Zn₄Ru₂Y₃ [C2/m, No. 12] (+1% isotropic strain within the (001) plane) was studied in HSE06 hybrid DFT, where its volume equals 19.8 Å³ per atom.

BiPtBaO₆ [P-31m, No. 162] was studied in r2SCAN meta-GGA (remark: doubtful: the average over energy may be far from the value at the Fermi level itself, and can even change the other way), where its density of states within about 0.4 eV of the Fermi level equals 0.321 states/eV per atom.

Within DFT (PBEsol), SrMg3SnN4 [Cm] (remark: doubtful) is found to have a hole mass (harmonic mean over directions) of 1.121 m_e.

Within r2SCAN meta-GGA, AlCu₅NiRu [Pmm2, No. 25] (pressurized to 2 GPa) is found to have a longest distance from Al to its first shell of neighbours of 2.604 Å and a change in volume of -1.077 %.

MoTa₄Te₁₀ [R3m, No. 160] was studied in rev-vdW-DF2 (remark: doubtful: it includes the strain energy of another functional's geometry), where its formation energy equals -0.32 eV per atom.

NiBa₄ [Fdd2, No. 43] (+2% isotropic strain within the (001) plane) was studied in r2SCAN meta-GGA, where its density of states within about 0.2 eV of the Fermi level equals 0.818 states/eV per atom, its energy relative to the unstrained cell equals 2.134 meV/atom and its mean in-plane stress, positive in tension equals 0.402 GPa.

Within SOGGA11, TaCoPtAl5 [Pmm2] is found to have a lowest optical phonon at the zone centre (negative if imaginary) of 73.50 cm⁻¹.

Within r2SCAN+rVV10, CaPb₂B₆O₁₂ [R-3, No. 148] (-2.25% isotropic strain within the (0001) plane) is found to have a volume of 11.3 Å³ per atom.

Within PET-OMAD-S+D3(BJ) (machine-learned potential), In₂SeS [P-3m1, No. 164] is found to have a shear modulus (Hill average) of 18.51 GPa, a Young's modulus (Hill average) of 47.72 GPa, an elastic constant C11 of 72.42 GPa, an elastic constant C12 of 31.02 GPa, an elastic constant C13 of 19.40 GPa and an elastic constant C33 of 59.40 GPa.

Within mBEEF, SnAl₄SiTe₂ [I-4, No. 82] (remark: doubtful) is found to have an electron effective mass of 0.38 electron masses.

Within CAM-B3LYP, Sr2BiI [R-3m] is found to have a theoretical smallest direct gap of 4.108 eV.

copper germanium sulfide (Cu₂GeS₃) [Imm2, No. 44] was studied in r2SCAN+D3(BJ), where its density of states within about 0.2 eV of the Fermi level equals 0.058 states/eV per atom.

CdK₂Cl₄ [C2/m, No. 12] was studied in SevenNet-0+D3(BJ) (machine-learned potential) (remark: without LO-TO splitting), where its highest zone-center phonon equals 229 cm⁻¹.

V3Ga [P63/mmc] (on the lattice of V3Sn) was studied in HSE06 hybrid DFT, where its magnetic moment equals 0.71 μB per atom.

Within HSE06 hybrid DFT, InHgAsSe [R3m, No. 160] ([1-100]–[11-20] shear strain: +1.12%) is found to have a theoretical band gap of 0.20 eV.

Within SevenNet-l3i5 (machine-learned potential), Zn₄CuMgO₆ [P3, No. 143] is found to have a volume of 12.3 Å³ per atom.

Within SCAN, Mo₂CaBaO₈ [I-4, No. 82] is found to have a theoretical smallest direct gap of 4.022 eV.

MoW₅Ta [Fmm2, No. 42] was studied in r2SCAN+rVV10 (remark: doubtful: it includes the strain energy of another functional's geometry), where its formation energy equals -0.03 eV per atom.

SnCo₂Ti [P4/mmm, No. 123] (-1% isotropic strain within the (001) plane) was studied in r2SCAN meta-GGA, where its density of states within about 0.2 eV of the Fermi level equals 0.199 states/eV per atom, its mean Fermi velocity equals 5.601 10⁵ m/s, its spin polarisation near the Fermi level equals 79.59 %, its largest spin moment on one atom equals 1.274 μB, its energy relative to the unstrained cell equals 2.593 meV/atom and its mean in-plane stress, positive in tension equals -2.959 GPa. Experiment gives unstrained SnCo2Ti (Fm-3m) an ordered moment of 1.03 μB (for Co, Moment per Co).

Within HSE06 hybrid DFT, Al₄NiRu₂ [R-3m, No. 166] is found to have a bulk modulus of 161 GPa.

GaIn₄B₂P₇ [Imm2, No. 44] (under biaxial strain of +3% in the (010) plane, other dimensions fixed) was studied in DFT (PBEsol), where its median energy of the optical transitions equals 3.679 eV, its energy relative to the unstrained cell equals 18.48 meV/atom and its mean in-plane stress, positive in tension equals 4.747 GPa.

Within DFT-LDA, Os3O6Br5Cl [Fmm2] (+2% uniaxial strain along [100], other dimensions held) is found to have a density of states within about 0.4 eV of the Fermi level of 0.702 states/eV per atom.

InPdAu₂ [I4/mmm, No. 139] was studied in SevenNet-l3i5 (machine-learned potential), where its shear modulus (Hill average) equals 14.59 GPa, its Young's modulus (Hill average) equals 42.10 GPa, its elastic constant C11 equals 143.2 GPa, its elastic constant C12 equals 126.4 GPa, its elastic constant C13 equals 108.8 GPa and its elastic constant C33 equals 139.4 GPa.

SrCa2WN4 [Pmn21] was studied in vdW-DF2, where its formation energy equals -1.58 eV per atom.

Within r2SCAN meta-GGA, AuPt₅ [Cmmm, No. 65] is found to have a reflectance at 589 nm of 75.48 %, a refractive index at 589 nm of 1.971, an extinction coefficient at 589 nm of 4.830, a refractive index at 193 nm of 1.558 and an extinction coefficient at 193 nm of 1.251.

Within r2SCAN+rVV10, α-titanium trichloride (same cell size and shape as VCl₃) is found to have a mean distance to the nearest neighbour of 2.411 Å and a mean distance from the Ti site to its 6 nearest neighbours of 2.412 Å.

Within GLLB-SC, CdZnTe2 [P-4m2] (+3% uniaxial strain along [110]) is found to have an electron effective mass of 0.08 electron masses.

Within SevenNet-0 (machine-learned potential), NiMo₄Cr [P3m1, No. 156] is found to have a lowest optical phonon at the zone centre (negative if imaginary) of 32.68 cm⁻¹.

BiIn₂IrO₈ [Cmmm, No. 65] (+1.6% isotropic strain within the (001) plane) was studied in DFT (PBEsol), where its magnetic moment equals 0.13 μB per atom.

Within PET-MAD-S 1.6 (machine-learned potential), SrCaSnPbTe4 [P2/m] is found to have a volume of 34.5 Å³ per atom.

PbSnPd₆Zn₄ [C2/m, No. 12] was studied in PET-OMat-S (machine-learned potential), where its shear modulus (Hill average) equals 19.80 GPa, its Young's modulus (Hill average) equals 56.05 GPa, its Poisson's ratio (Hill average) equals 0.415, its longitudinal speed of sound in a polycrystal equals 3.626 km/s, its transverse speed of sound in a polycrystal equals 1.380 km/s and its elastic Debye temperature equals 183.8 K.

NaKPH [P3m1, No. 156] was studied in DFT (PBEsol), where its elastic Debye temperature equals 278.0 K.